F₂₁H₂₄N₆RhZn₆ [#148]; HSE06; calculated band gap: 4.5 eV
O₂Si [#81]; PBEsol; calculated band gap: 5.7 eV [measured: O2Si (hexagonal, P3121): band gap 8.9 eV (direct)]
Cs₂SnTe₃ [#12]; HSE06; calculated band gap: 1.8 eV
Ag₈F₆S [#148]; TASK; calculated band gap: 0.9 eV
CaZn2Ga2P4 [R-3m]; G0W0 with spin-orbit coupling; calculated band gap: 0.9 eV
CaO₆Os₂ [#162]; HSE06; calculated band gap: 2.3 eV
Ag2ZnO2 [P21/c]; HSE06; calculated band gap: 1.5 eV
BC₂P [#122]; an optimally tuned hybrid; calculated band gap: 2.7 eV
N₄SiSnZn₂ [#7]; r2SCAN; calculated band gap: 2.0 eV
O₆Sc₄Sr [#63]; r²SCANh; calculated band gap: 0.0 eV
SbTa₂Te₆Ti [#42]; HSE06; calculated band gap: 0.8 eV
GeSSnTe [#160]; r²SCAN+rVV10; calculated band gap: 0.5 eV
Al₃Be₂Mn₂Rh₅Se₁₆ [#10]; HSE06; calculated band gap: 1.3 eV
GeMnO₅Ti [#62]; r²SCAN+U; calculated band gap: 2.5 eV
CuSbTe2 [P3m1]; HSE06; calculated band gap: 0.8 eV
AlBa₂NbO₆ [#225]; DD-r²SCANH with spin-orbit coupling; calculated band gap: 5.3 eV
Mo₃O₁₄V₂ [#5]; r²SCAN+U; calculated band gap: 1.5 eV
O₇Y₂Zr₂ [#40]; DD-r²SCANH with spin-orbit coupling; calculated band gap: 6.1 eV
Ba7Hf(BO3)6 [R-3]; HSE06; calculated band gap: 6.0 eV
KNaCuAsS4 [I-4]; an optimally tuned hybrid with spin-orbit coupling; calculated band gap: 2.9 eV
Cu₂In₃Pt₃ [#63]; r2SCAN; calculated band gap: 0.0 eV
Na3Mg6Sc(PO4)6 [R-3c]; r2SCAN; calculated band gap: 5.0 eV
SiTe₃Tl₂ [#62]; r²SCAN+rVV10; calculated band gap: 0.3 eV
paraelectric LiNbO3 [R-3c]; HSE06; calculated band gap: 4.0 eV [measured: LiNbO3 (R3c): optical gap 3.7 eV (single crystal)]
Cs₂I₄O₁₁ [#1]; HSE06; calculated band gap: 4.4 eV
1T-GeS₂ [#164]; rev-vdW-DF2; calculated band gap: 0.6 eV [measured: GeS2 (amorphous): optical gap 3.07 eV (298 K, Tauc gap)]
In₂MgP₄Sn [#121]; DD-r²SCANH with spin-orbit coupling; calculated band gap: 2.0 eV
Al2Nb6O11 [P-3m1]; HSE06; calculated band gap: 1.8 eV
SrTe [#194]; HSE06; calculated band gap: 2.6 eV [measured: SrTe (Fm-3m): smallest direct gap 3.6 eV (optical spectroscopy)]
LiMo₂Se₆V [#193]; HSE06; calculated band gap: 1.4 eV
MgP₄Si₂Zn [#7]; an optimally tuned hybrid with spin-orbit coupling; calculated band gap: 2.5 eV
Al₄As₄GeSi [#31]; HSE06; calculated band gap: 1.6 eV